Calculated properties

compound, symmetry, case, observed, theory, max. atomic spin moment m_s [Bohr magnetons]
ZnMn4S2Te3, "R3m, No. 160", fixed ZnCd4S2Te3 cell, -, HSE12, 4.733
gadolinium vanadate (GdVO4), "P4/nbm, No. 125", uniaxial strain ε = -3% along [110], -, MGGAC, 6.788
chromium silicon telluride (CrSiTe3), "R-3, No. 148", uniaxial strain ε = +2.4% along [1-100], "unstrained CrSiTe3 (layered rhombohedral, R-3): ordered moment = 2.86 μB (single crystal, for Cr, 2 K, dc magnetization)", HSE06+D3(BJ), 3.377
SrCuO6I, "P312, No. 149", "+1.5% [1-100] uniaxial strain, lateral dimensions fixed", -, optB88-vdW+U, 0.892